Simulation summary

Calculations on RuIr(110) surface (P4/mmm) (7.7 Å slab) with DFT (LDA) (remark: doubtful: it includes the strain energy of another functional's geometry) yield a γ_surf of 3.86 J m⁻². Measurements on Fe (phase not stated) find a mean surface energy of 2.1 J/m² (generally measured just below melting point). With PET-OMat-S (machine-learned potential), we obtain for the (001) facet of Fe (iron) (Fm-3m) (20.5 Å slab) a γ_surf of 2.58 J m⁻². As measured, RbH (Fm-3m) has a volume of 27.50 Å³/atom (diffraction). Calculations on rock-salt rubidium hydride with optB88-vdW yield an average volume per atom of 26.5 Å3/atom. Experimentally, Ge (Fd-3m) has a volume of 22.63 Å³/atom (diffraction). Calculations on Ge (germanium) with DFT (LDA) yield an average volume per atom of 22.3 Å3/atom.